Computed values

| formula | symmetry | case | experiment | theory | remark | result |
|---|---|---|---|---|---|---|
| Ta$_3$W$_3$Al$_2$ intermetallic | R32 | silicon substituting for aluminum (SiAl), 25% Si | - | GGA-PBEsol | - | length of lattice vector a 7.124 angstrom; lattice constant c 8.708 angstrom; average distance from the impurity site to the 12 nearest atoms 2.797 angstrom; change in average atomic volume -1.023 % |
| BInSb$_2$ | P3m1 | - | - | GGA-PBEsol | - | length of lattice vector a 4.046 angstrom; lattice constant c 7.142 angstrom; density 6.053 g cm⁻³; ⟨d$_{NN}$⟩ 2.429 angstrom; min. internuclear distance 2.282 angstrom |
| ordered NiGe$_{0.25}$Si$_{0.75}$ | R3 | - | - | GGA-PBE | - | length of lattice vector a 6.436 angstrom; lattice constant c 8.013 angstrom |
| ordered Zr$_{0.75}$Hf$_{0.25}$Se$_2$ | - | chlorine substituting for selenium (ClSe) (site 2 of 6) in a sheet, 1 in 24 | - | r2SCAN meta-GGA | - | length of lattice vector a 3.795 angstrom; unit cell dimension b 10.67 angstrom; vertical height h between the lowest and highest atoms 6.132 angstrom; average distance from the impurity site to the 4 nearest atoms 2.849 angstrom; per-atom area change ΔA/A$_0$ 0.173 % |
| Mo4Cr4CN7 | P3m1 | - | - | GGA-PBE | doubtful | length of lattice vector a 2.784 angstrom; lattice constant c 21.79 angstrom |
| B$_3$N$_2$P | P3m1 | sulfur substituting for nitrogen (SN) (site 2 of 2), 1 in 8 | - | r2SCAN meta-GGA | - | length of lattice vector a 2.843 angstrom; lattice constant c 7.030 angstrom; average distance from the impurity site to the 4 nearest atoms 1.916 angstrom; change in average atomic volume 5.939 % |
| sodium bismuth hafnium oxide (NaBiHf$_2$O$_6$) | Amm2 | - | - | GGA-PBEsol | - | length of lattice vector a 8.189 angstrom; unit cell dimension b 5.710 angstrom; lattice constant c 5.895 angstrom; density 8.254 g cm⁻³; ⟨d$_{NN}$⟩ 2.076 angstrom; mean nearest-neighbour (NN) distance of sodium for a coordination number of 20 3.224 angstrom |
| MoSeS | P-3m1 | As substituting for S (site 2 of 2), 1 in 12 | - | r²SCAN+D3(BJ) | - | length of lattice vector a 3.246 angstrom; lattice constant c 25.13 angstrom; average distance from the impurity site to the 3 nearest atoms 2.539 angstrom; change in average atomic volume -0.158 % |
| titanium oxide (TiO$_2$) | Fd$\bar{3}$m | - | - | GGA-PBEsol | - | length of lattice vector a 8.344 angstrom |
| P$_2$Pd$_3$S$_8$ | P$\bar{3}$m1 | - | a = 6.836, c = 7.239 Å (diffraction) | PBE+D3(BJ) | - | length of lattice vector a 6.794 angstrom; lattice constant c 7.262 angstrom; density 3.648 g cm⁻³; ⟨d$_{NN}$⟩ 2.119 angstrom; mean layer spacing 7.262 angstrom |
| Hf$_3$S$_2$Se$_2$Te$_2$ | - | arsenic substituting for tellurium (AsTe) in a sheet, 1 in 6 | - | r2SCAN meta-GGA | - | length of lattice vector a 3.734 angstrom; unit cell dimension b 19.65 angstrom; vertical height h between the lowest and highest atoms 3.836 angstrom; average distance from the impurity site to the 3 nearest atoms 2.617 angstrom; per-atom area change ΔA/A$_0$ -1.490 % |
| ordered Ti$_2$Ga$_{0.5}$Al$_{0.5}$C | P$\bar{6}$m2 | nitrogen substituting for carbon (NC), 1 in 8 | - | GGA-PBEsol | - | length of lattice vector a 3.035 angstrom; lattice constant c 13.43 angstrom; average distance from the impurity site to the 6 nearest atoms 2.074 angstrom; change in average atomic volume -0.665 % |
| ScInAl2N4 | R3m | S substituting for N (next to 3 Al and 3 In), 1 in 16 | - | GGA-PBE | - | length of lattice vector a 3.115 angstrom; lattice constant c 30.86 angstrom; average distance from the impurity site to the 6 nearest atoms 2.398 angstrom; change in average atomic volume 4.131 % |
| ordered KTa$_{0.5}$Nb$_{0.5}$O$_3$ | Fm$\bar{3}$m | cadmium substituting for potassium (CdK), 1 in 6 | - | GGA-PBE | - | length of lattice vector a 8.051 angstrom; average distance from the impurity site to the 12 nearest atoms 2.821 angstrom; change in average atomic volume -0.119 % |
| TaWS4 | P-6m2 | I substituting for S (next to 3 Ta), 1 in 16 | - | rev-vdW-DF2 | - | length of lattice vector a 3.264 angstrom; lattice constant c 12.64 angstrom; average distance from the impurity site to the 3 nearest atoms 2.835 angstrom; change in average atomic volume 3.828 % |
| ordered In$_{0.5}$Ga$_{0.5}$P$_{0.5}$As$_{0.5}$ | P3m1 | - | - | GGA-PBEsol | - | length of lattice vector a 4.063 angstrom; lattice constant c 20.16 angstrom |
| o-HfO$_2$ | Pca2$_1$ | zirconium substituting for hafnium (ZrHf), 1 in 8 | - | r2SCAN meta-GGA | - | length of lattice vector a 5.230 angstrom; unit cell dimension b 5.017 angstrom; lattice constant c 5.045 angstrom; average distance from the impurity site to the 7 nearest atoms 2.161 angstrom; change in average atomic volume 0.479 % |
| ordered In$_{0.2}$Ga$_{0.6}$Al$_{0.2}$N | Cm | - | - | GGA-PBE | - | length of lattice vector a 10.84 angstrom; unit cell dimension b 3.256 angstrom; lattice constant c 8.006 angstrom |
| ordered Sn$_{0.5}$Ge$_{0.5}$O$_2$ | Cmmm | - | - | GGA-PBE | - | length of lattice vector a 6.527 angstrom; unit cell dimension b 6.645 angstrom; lattice constant c 3.087 angstrom |
| Bi2O2Se | I4/mmm | I substituting for Se, 1 in 5 | - | GGA-PBEsol | - | length of lattice vector a 3.903 angstrom; lattice constant c 12.34 angstrom; average distance from the impurity site to the 20 nearest atoms 3.590 angstrom; change in average atomic volume 3.072 % |
| CIn$_2$O | P$\bar{6}$m2 | arsenic substituting for carbon (AsC), 1 in 8 | - | GGA-PBEsol | - | length of lattice vector a 3.917 angstrom; lattice constant c 4.820 angstrom; average distance from the impurity site to the 5 nearest atoms 2.559 angstrom; change in average atomic volume 4.399 % |
| zirconium tin selenide (ZrSnSe$_4$) | P2/m | - | - | PBE+D3(BJ) | - | length of lattice vector a 5.965 angstrom; unit cell dimension b 3.764 angstrom; lattice constant c 6.697 angstrom; density 5.810 g cm⁻³; ⟨d$_{NN}$⟩ 2.694 angstrom; angle between the a and c axes of the conventional cell 92.16 ° |
| NiAl$_2$ intermetallic | Immm | - | - | GGA-PBE | - | length of lattice vector a 3.108 angstrom; unit cell dimension b 3.263 angstrom; lattice constant c 7.995 angstrom; density 4.614 g cm⁻³; ⟨d$_{NN}$⟩ 2.551 angstrom; min. internuclear distance 2.534 angstrom |
| Cu$_7$Ni intermetallic | Fm$\bar{3}$m | - | - | GGA-PBEsol | - | length of lattice vector a 7.119 angstrom |
| ordered Ta$_2$Se$_{0.5}$S$_{0.5}$ | - | isolated sheet | - | GGA-PBE | - | length of lattice vector a 3.362 angstrom; vertical height h between the lowest and highest atoms 7.108 angstrom |
| C54-Si$_2$Ti | - | hafnium substituting for titanium (HfTi), 1 in 12 | - | GGA-PBEsol | - | length of lattice vector a 4.782 angstrom; unit cell dimension b 8.211 angstrom; lattice constant c 8.533 angstrom; average distance from the impurity site to the 10 nearest atoms 2.714 angstrom; change in average atomic volume 1.259 % |
| Ni2CuSn | Cmcm | - | - | GGA-PBE | - | length of lattice vector a 5.432 angstrom; unit cell dimension b 9.165 angstrom; lattice constant c 4.320 angstrom; density 9.253 g cm⁻³; ⟨d$_{NN}$⟩ 2.569 angstrom; min. internuclear distance 2.541 angstrom |
| scandium bismuth iron oxide (Sc$_2$BiFeO$_6$) | R3 | cobalt substituting for iron (CoFe), 1 in 4 | - | GGA-PBEsol | - | length of lattice vector a 5.425 angstrom; lattice constant c 14.19 angstrom; average distance from the impurity site to the 6 nearest atoms 2.050 angstrom; change in average atomic volume -0.279 % |
| CeSn3 | Pm-3m | - | a = 4.721 Å | GGA-PBE | - | length of lattice vector a 4.719 angstrom; density 7.842 g cm⁻³; ⟨d$_{NN}$⟩ 3.337 angstrom; min. internuclear distance 3.337 angstrom |
| TiTaCo$_6$ intermetallic | P4/mmm | - | - | GGA-PBEsol | - | length of lattice vector a 3.558 angstrom; lattice constant c 7.101 angstrom; density 10.76 g cm⁻³; ⟨d$_{NN}$⟩ 2.498 angstrom; mean nearest-neighbour (NN) distance of tantalum for a coordination number of 12 2.529 angstrom |
| indium gallium aluminum arsenide (InGaAlAs$_3$) | P3m1 | lead substituting for indium (PbIn), 1 in 4 | - | r2SCAN meta-GGA | - | length of lattice vector a 4.134 angstrom; lattice constant c 10.19 angstrom; average distance from the impurity site to the 4 nearest atoms 2.733 angstrom; change in average atomic volume 2.052 % |
| MgZn3O4 | Cm | N substituting for O (site 1 of 4), under -2.4% of biaxial strain in the (11-20) plane, 1 in 16 | - | GGA-PBEsol | - | length of lattice vector a 5.488 angstrom; unit cell dimension b 3.357 angstrom; lattice constant c 10.10 angstrom; average distance from the impurity site to the 4 nearest atoms 1.982 angstrom; change in average atomic volume 0.586 % |